With GW (G0W0@r2SCAN), we obtain for MgCrF6 (R-3) a theoretical band-gap energy of 3.11 eV.

Calculations on ReLa6I10 (P-1) with r2SCAN+rVV10 yield a theoretical band-gap energy of 0.63 eV.

Calculations on Cu2AgSbS4 (I-42m) with GW (G0W0@HSE06) yield a theoretical band-gap energy of 0.86 eV.

With G0W0@r2SCAN, we obtain for tetragonal neodymium vanadate (based on the r2SCAN crystal structure) (remark: 4f levels left out) a theoretical band-gap energy of 4.95 eV. Measurements on NdVO4 (I41/amd) find an optical gap of 3.72 eV (zircon, single crystal, 298 K, direct, optical absorption).

Calculations on CuAgBa2Se2F2 (P-4m2) with GW (G0W0@r2SCAN) yield a theoretical band-gap energy of 2.80 eV.

Calculations on K3AgCu2Br8 (P-3m1) with HSE yield a theoretical band-gap energy of 0.56 eV.

With G0W0@r2SCAN, we obtain for sulvanite Cu3VS4 (P-43m) (on the r2SCAN structure) a theoretical band-gap energy of 1.98 eV. Experimentally, it has an optical gap of 1.3 eV (at an unstated temperature, by infrared absorption).

With GW (G0W0@HSE06), we obtain for GaInCu2Te4 (I-42m) a theoretical band-gap energy of 1.09 eV. When GaInCu2Te4 (alloy, I-42d) is measured, the band gap is 1.27 eV (film, optical absorption).

Calculations on La6PaO12 (R-3) with HSE yield a theoretical band-gap energy of 0.14 eV.

With G0W0@HSE06, we obtain for In3CuK2Se6 (C2/c) (based on the r²SCAN-rVV10 crystal structure) a theoretical band-gap energy of 2.41 eV.

Calculations on Ca4PS2 (Cmcm) with HSE yield a theoretical band-gap energy of 0.73 eV.

Calculations on AgTlSe2 (P-31m) (based on the r²SCAN-rVV10 crystal structure) with r2SCAN+DMFT at 600 K with a fixed double counting, paramagnetic yield a theoretical band-gap energy of 0.00 eV. As measured, AgTlSe2 (phase not stated) has a band gap of 0.72 eV.

With evGW0, we obtain for wurtzite zinc oxide (based on the r2SCAN crystal structure) a theoretical band-gap energy of 3.51 eV. Experiment gives it a band gap of 3.2 eV (bulk).

Calculations on Ba4SbP (C2/c) with r2SCAN+rVV10 yield a theoretical band-gap energy of 0.19 eV.

With HSE, we obtain for SnPtAcO6 (P-31c) a theoretical band-gap energy of 0.76 eV.

With HSE, we obtain for KNp2Se6 (Immm) a theoretical band-gap energy of 0.25 eV.